With DFT (r2SCAN), we obtain for the NbNi$_2$B$_2$ (111) surface (space group Pmmn, orthorhombic) an E$_{surf}$ of 2.26 J/m2. In the lab, ZnGa2Se4 (I-42m) shows a bulk modulus of 47 GPa (defect stannite, powder, 300 K, high-pressure X-ray diffraction). Calculations on defect stannite ZnGa$_2$Se$_4$ with DFT (r2SCAN) yield an incompressibility of 46 GPa. With DFT (r2SCAN), we obtain for CeNiGa (space group Pnma, orthorhombic) (remark: the magnetic order is undecided) a maximum on-site magnetic moment of 0.74 Bohr magnetons, a saturation magnetisation μ_0M_s of 0.00 T, an absolute spin polarisation at the Fermi level of 0.00 % and an energy advantage of parallel spin alignment over the best alternative arrangement of -3 meV per magnetic atom. With r2SCAN+rVV10, we obtain for the AgGa$_2$AsSe$_2$ (001) surface (space group I$\bar{4}$m2, tetragonal) an E$_{surf}$ of 0.46 J/m2. With DFT (r2SCAN), we obtain for Laves phase Ti$_2$Ni$_3$Si a rigidity modulus of 108 GPa and an E of 273 GPa. With DFT (r2SCAN), we obtain for the hexagonal MnNiGa (11$\bar{2}$0) surface (slab: large) an adsorption energy E$_{ads}$ of H at the r2SCAN level of -0.734 eV. With r2SCAN+rVV10, we obtain for InTaSe$_2$ (space group P$\bar{6}$m2, hexagonal) a heat of formation of -0.73 eV atom⁻¹. With DFT-PBEsol, we obtain for Zr$_2$Fe$_3$Ge (space group P6$_3$/mmc, hexagonal) an incompressibility of 178 GPa. Calculations on LaPdAs (space group P6$_3$/mmc, hexagonal) with DFT (r2SCAN) yield a total magnetic moment per atom of 0.00 Bohr magnetons per atom. Calculations on Ag$_8$Al$_7$WO$_{16}$ (space group P$\bar{3}$m1, trigonal) with DFT (r2SCAN) (remark: the magnetic order is undecided) yield a maximum on-site magnetic moment of 1.10 Bohr magnetons, a saturation magnetisation μ_0M_s of 0.08 T, an absolute spin polarisation at the Fermi level of 65 % and an energy advantage of parallel spin alignment over the best alternative arrangement of -7 meV per magnetic atom. With DFT (r2SCAN), we obtain for AgZnGaS$_3$ (space group Cm, monoclinic) a calculated bandgap energy of 1.27 eV. When Lu2O3 (Ia-3) is measured, the bulk modulus is 144 GPa (powder, equation of state). With DFT (r2SCAN), we obtain for Lu$_2$O$_3$ (space group Ia$\bar{3}$, cubic) an incompressibility of 163 GPa. With DFT (r2SCAN), we obtain for Nd2Co2Ga (space group Immm) an incompressibility of 74 GPa. Calculations on Rb$_2$ZrV$_2$O$_8$ (space group P$\bar{3}$, trigonal) with r2SCAN+U yield a ρ of 3.29 g/cm3 and an E$_{compound}$ − E$_{competing}$ phases of 11 meV atom⁻¹. Calculations on ZnCrP$_2$O$_7$ (space group P$\bar{1}$, triclinic) with r2SCAN+U yield a ρ of 3.96 g/cm3 and an E$_{compound}$ − E$_{competing}$ phases of 28 meV atom⁻¹. Calculations on a $\mathrm{Ni_{i}}$ center in Zr$_7$N$_8$ (space group P$\bar{1}$, triclinic) with DFT (r2SCAN) yield a Ni–host binding energy for a single guest atom of -0.90 eV, a relaxation volume Ω$_{rel}$ of an interstitial nickel atom of 2.8 Å3 and a Ni-induced change in net cell magnetic moment (one atom added) of 0.00 Bohr magnetons. Calculations on Bi4TeSe2 (space group R-3m) with r2SCAN+D4 yield an atomic volume of 32.2 Å^3/atom. Calculations on the La$_5$Sn$_3$C (11$\bar{2}$2) surface (space group P6$_3$/mcm, hexagonal) with DFT (r2SCAN) yield an E$_{surf}$ of 0.76 J/m2. With DFT (r2SCAN), we obtain for Ca2Rh3Al (space group R-3m) a ρ of 6.49 g/cm3, an E$_{compound}$ − E$_{competing}$ phases of 3 meV atom⁻¹, a cohesion energy of 4.66 eV atom⁻¹ and a Fermi-level density of states of 0.42 per eV per atom. Calculations on the Li$_2$Sr$_3$Sn$_5$ (110) surface (space group P4/mbm, tetragonal) with DFT (r2SCAN) yield a r2SCAN energy change on adsorption of NH$_3$ without dissociation of -0.79 eV. With r2SCAN+rVV10, we obtain for YPS$_4$ (space group I4$_1$/acd, tetragonal) a heat of formation of -1.24 eV atom⁻¹. Calculations on the Zr$_3$GeSi (221) surface (space group Cmmm, orthorhombic) with DFT (r2SCAN) yield an E$_{surf}$ of 1.90 J/m2. With DFT (r2SCAN), we obtain for the Th$_2$Se$_3$ (301) surface (space group Pnma, orthorhombic) an E$_{surf}$ of 0.80 J/m2. With r2SCAN+rVV10, we obtain for YHg (space group Pm$\bar{3}$m, cubic) a ρ of 9.60 g/cm3, an E$_{compound}$ − E$_{competing}$ phases of -51 meV atom⁻¹, a cohesion energy of 3.16 eV atom⁻¹ and a Fermi-level density of states of 0.68 per eV per atom.